Simulation summary

## Pb3Sn2Se2Te3 (space group C2/m)
HSE results
calculated lowest direct band-gap energy E<sub>dir</sub>: 0.491 eV
hole effective mass (harmonic mean over directions): 0.094 m₀

## CoPS (space group P2<sub>1</sub>/c)
HSE results
calculated lowest direct band-gap energy E<sub>dir</sub>: 1.773 eV
median photon energy of the optical transitions: 4.820 eV
relative energy vs. the Pca21 polymorph: 2.33 meV/atom

## HfZrPtSe6 (space group Cm)
DD-PBE0 results
calculated lowest direct band-gap energy E<sub>dir</sub>: 1.073 eV

## Ba<sub>2</sub>LaTaO<sub>6</sub> (space group R-3), under uniaxial strain of +1.5% in the [1-100] direction
WC results
calculated lowest direct band-gap energy E<sub>dir</sub>: 3.723 eV

## InGaS<sub>3</sub> (space group P6<sub>1</sub>), under uniaxial strain of -3% in the [0001] direction
GGA-PBEsol results
calculated lowest direct band-gap energy E<sub>dir</sub>: 2.084 eV
measured: unstrained InGaS3 (P61): band gap 2.73 eV (imaging spectroscopic ellipsometry)

## C<sub>2</sub>H<sub>6</sub>Cl<sub>5</sub>SeTa (space group Cmc2<sub>1</sub>), sheared by +1.12% between the [001] and [100] axes
HSE06+D3(BJ) results
remark: doubtful: the cell may not be fully relaxed
calculated lowest direct band-gap energy E<sub>dir</sub>: 3.248 eV

## KCdCO<sub>3</sub>F (space group P-6m2), at a pressure of 1.5 GPa
HSE06@PBE results
calculated lowest direct band-gap energy E<sub>dir</sub>: 3.871 eV
measured: KCdCO3F (P-6m2) at ambient pressure: optical gap 5.11 eV (powder, diffuse reflectance)

## TeSe3O8 (space group Pm)
r2SCAN+rVV10 results
calculated lowest direct band-gap energy E<sub>dir</sub>: 3.892 eV

## Cd<sub>3</sub>CaO<sub>4</sub> (space group Cmmm), +1% (001) biaxial strain, out-of-plane dimension fixed
HSE results
calculated lowest direct band-gap energy E<sub>dir</sub>: 1.505 eV
E(ε) − E(0): 2.349 meV/atom
mean biaxial stress (tension positive): 2.966 GPa

## CSe<sub>2</sub> (space group Cmce)
HSE06+D3 results
calculated lowest direct band-gap energy E<sub>dir</sub>: 3.282 eV
hole effective mass (harmonic mean over directions): 1.030 m₀

## Rb<sub>3</sub>TeO<sub>3</sub>F<sub>3</sub> (space group R3), at the lattice parameters of Cs<sub>3</sub>TeO<sub>3</sub>F<sub>3</sub>
HSE results
calculated lowest direct band-gap energy E<sub>dir</sub>: 4.241 eV

## Ag<sub>2</sub>Bi<sub>2</sub>ZrO<sub>4</sub>Se<sub>2</sub> (space group I4/mmm), under biaxial strain of +0.75% in the (001) plane
mBJ results
calculated lowest direct band-gap energy E<sub>dir</sub>: 1.810 eV